## Ge7Si3 [R3m], +1.6% biaxial strain in the (11-20) plane
r²SCAN results
unit-cell edge length c: 49.21 Å
ρ: 4.377 g/cc
average nearest-neighbor distance ⟨d_NN⟩: 2.424 Å
shortest center-to-vertex distance in the Ge coordination polyhedron: 2.426 Å
longest Ge bond length in the first coordination shell: 2.491 Å
strain along the (11-20) plane normal: -0.607 %

## Mg2STe [P3m1], at 2 GPa
r²SCAN results
relative change in volume ΔV/V_0: -3.961 %

## B7P4Sb3 [R3m]
r²SCAN results
remark: doubtful: the gap is so narrow that the bands may be inverted
CBM effective mass: 0.36 m0

## NaCl-type InTe, -3% uniaxial strain along [111]
HISS results
remark: without LO-TO splitting
maximum zone-center phonon frequency (no LO-TO splitting): 81 cm⁻¹

## AgCoBa2C [P4/mmm], at 6 GPa
MACE-MPA-0 (machine-learned potential) results
remark: without LO-TO splitting
maximum zone-center phonon frequency (no LO-TO splitting): 723 cm⁻¹

## PbNa2OTe [P4/mmm], on the lattice of Na2CdOTe
WC results
calculated energy gap: 0.00 eV

## cubic perovskite CsYbCl3 [Pm-3m]
GGA-PBEsol results
static dielectric constant κ: 9.4

## Al3InP2Sb2 [Cm]
HSE results
ρ: 4.025 g/cc
average nearest-neighbor distance ⟨d_NN⟩: 2.477 Å
a: 15.34 Å
unit-cell parameter b: 4.193 Å
unit-cell edge length c: 7.221 Å
angle between the a and c axes of the conventional cell: 117.1 deg

## CdMg3Se4 [P-4m2]
r²SCAN results
remark: without LO-TO splitting
maximum zone-center phonon frequency (no LO-TO splitting): 325 cm⁻¹

## Pt2LuLa [Amm2]
HISS results
min. optical phonon freq. at Γ (imag. as negative): 67.27 cm⁻¹

## Zn8S3SeTe4 [P3m1]
LC-ωPBE results
calculated energy gap: 5.96 eV

## MnFe2Si [Fm-3m], -0.75% uniaxial strain along [001]
MS0 results
cell volume per atom: 10.7 A^3/atom
lab value: unstrained MnFe2Si (Fm-3m): volume = 10.92 Å³/atom (diffraction)

## Ge4RuP4 [P1], -1.5% biaxial strain in the (001) plane
DD-r2SCANH results
calculated E_g (direct): 1.938 eV

## ZnSrO2 [P3121]
optB86b-vdW results
cell volume per atom: 15.4 A^3/atom
lab value: ZnSrO2 (Pnma): volume = 13.90 Å³/atom (diffraction)

## GaCuNiLa [R3m]
MACE-MPA-0 (machine-learned potential) results
min. optical phonon freq. at Γ (imag. as negative): 72.15 cm⁻¹

## Sr2SiF8 [C2/m], +3% uniaxial strain along [001]
HSE results
longest Si bond length in the first coordination shell: 1.720 Å
average Poisson strain: -0.680 %

## K6B2AsP3 [P1]
GGA-PBEsol results
cell volume per atom: 28.6 A^3/atom

## BiCo4In4Sb3 [P-43m], -1% uniaxial strain along [110]
GGA-PBEsol results
cell volume per atom: 19.4 A^3/atom

## AgAlSiS4 [I-4], +1% biaxial strain in the (001) plane
GGA-PBEsol results
static dielectric constant κ: 8.1

## Ba4N2Se [Cmcm]
DD-r2SCANH results
calculated E_g (direct): 1.141 eV

## Mg3CdO4 [Imm2]
RS-DDH results
calculated energy gap: 4.28 eV

## wurtzite BeTe, -1.2% biaxial strain in the (0001) plane
PET-MAD-S 1.6 (machine-learned potential) results
cell volume per atom: 22.3 A^3/atom

## Y2MgSiO6 [I4/m]
MACE-MPA-0 (machine-learned potential) results
min. optical phonon freq. at Γ (imag. as negative): -174.4 cm⁻¹

## BiSn2Hg2As3 [C2]
PET-OMAD-S (machine-learned potential) results
formation enthalpy: 0.05 eV atom⁻¹